compound, symmetry, case, method, remark, result, lab value
MoO2 (molybdenum dioxide), -, two-dimensional (2D) nanosheet, DFT (PBE), -, ionization potential 6.65 eV, -
SnSi3Ge4, P-43m, -, DFT (PBEsol), -, formation energy 0.06 eV/atom, -
FeSi-type ruthenium monosilicide, -, -, DFT (PBEsol), -, bulk modulus 230 GPa, -
CsAu3O2 (cesium gold oxide), P-3m1, -2.25% (10-10) biaxial strain, PBE+D3, -, hole mass (harmonic mean over directions) 0.573 m_e, -
In2TeS, Fmmm, -2% biaxial strain in the (100) plane, r2SCAN meta-GGA, -, "energy relative to the unstrained cell 3.617 meV/atom; mean in-plane stress, positive in tension -0.957 GPa", -
rock-salt ZnO, Fm-3m, -, DFT (PBE), -, density 6.620 g/cm³; mean distance to the nearest neighbour 2.169 Å; lattice constant a 4.338 Å; mean distance from the Zn site to its 6 nearest neighbours 2.169 Å, "density = 6.91 g/cm³ (rock salt), a = 4.28 Å (rock salt, high-pressure allotrope)"
WPtS4, P-6m2, -, PBE+D3(BJ), -, density of states within about 0.2 eV of the Fermi level 0.532 states/eV per atom, -
Ba2ZrTiO6 (barium zirconium titanium oxide), Amm2, uniaxial strain ε = +1% along [100], LDA+U, -, hole mass (harmonic mean over directions) 1.335 m_e, -
Rh2Sb (rhodium antimonide), Fm-3m, -, LDA (VWN), -, calculated band gap 0.00 eV, -
intermetallic Nb2W2Mo, Cm, -3% (001) biaxial strain, r2SCAN meta-GGA, -, lattice constant a 12.80 Å; lattice constant b 4.418 Å; lattice constant c 2.901 Å; density 13.28 g/cm³; mean distance to the nearest neighbour 2.690 Å; shortest distance from W to its first shell of neighbours 2.693 Å, -
Fe3Co10Mn, P3m1, -, PET-OMat-S (machine-learned potential), -, lowest optical phonon at the zone centre (negative if imaginary) 32.41 cm⁻¹, -
SrMgH4 (strontium magnesium hydride), P4/mmm, -, DFT (PBEsol), -, volume 12.2 Å³/atom, -
Cd2SeTe, P3m1, -, DFT (PBEsol), -, elastic constant C33 75.58 GPa; elastic constant C44 11.71 GPa; Poisson's ratio (Hill average) 0.361; longitudinal speed of sound in a polycrystal 3.354 km/s; transverse speed of sound in a polycrystal 1.564 km/s; elastic Debye temperature 166.6 K, -
intermetallic Zr2Al, I4/mcm, +0.5% (001) biaxial strain, r2SCAN meta-GGA, -, "density of states within about 0.2 eV of the Fermi level 1.021 states/eV per atom; energy relative to the unstrained cell 0.643 meV/atom; mean in-plane stress, positive in tension 0.659 GPa", -
Pb3Ti2SnO9, P4/mmm, at 3 GPa, DFT (PBEsol), -, calculated smallest direct gap 1.702 eV, -
YGa4N5 (yttrium gallium nitride), C2/m, -, DFT (PBEsol), -, shear modulus (Hill average) 101.2 GPa; Young's modulus (Hill average) 257.4 GPa; Poisson's ratio (Hill average) 0.272; longitudinal speed of sound in a polycrystal 6.827 km/s; transverse speed of sound in a polycrystal 3.819 km/s, -
RuV4TaO12 (ruthenium vanadium tantalum oxide), Cmmm, -, r2SCAN meta-GGA, doubtful: it includes the strain energy of another functional's geometry, formation energy -2.52 eV/atom, -
PtNi3GeSi3, Pm, +1.5% biaxial strain in the (010) plane, PET-MAD-S 1.6 (machine-learned potential), -, "energy relative to the unstrained cell 2.989 meV/atom; mean in-plane stress, positive in tension 2.507 GPa", -
WNbS2Se2, P3m1, -, PET-OMat-S (machine-learned potential), doubtful: it includes the strain energy of another functional's geometry, formation energy -0.77 eV/atom, -
InGa2Al3N6 (indium gallium aluminum nitride), Cm, +1% axial strain along [001] at fixed cross-section, r2SCAN meta-GGA, -, "hole mass (harmonic mean over directions) 0.742 m_e; energy relative to the unstrained cell 1.295 meV/atom; uniaxial stress, positive in tension 3.725 GPa", -
intermetallic Ti2Ru4PtAl3, R3m, uniaxial strain ε = +1.5% along [0001], r2SCAN meta-GGA, -, calculated band gap 0.00 eV, -
FeCl2 (ferrous chloride), R-3m, +1.5% (0001) biaxial strain, vdW-DF2, -, volume 23.3 Å³/atom, unstrained FeCl2 (R-3m): volume = 21.91 Å³/atom (diffraction)
GaAlSb2 (gallium aluminum antimonide), P-4m2, -, TPSS, -, volume 29.7 Å³/atom, -
15R-zinc sulfide, -, sheared by +4.5% between the [11-20] and [1-100] axes, mBJ, -, calculated band gap 3.72 eV, "unstrained ZnS (F-43m): band gap = 3.7 eV (295 K, optical transmission)"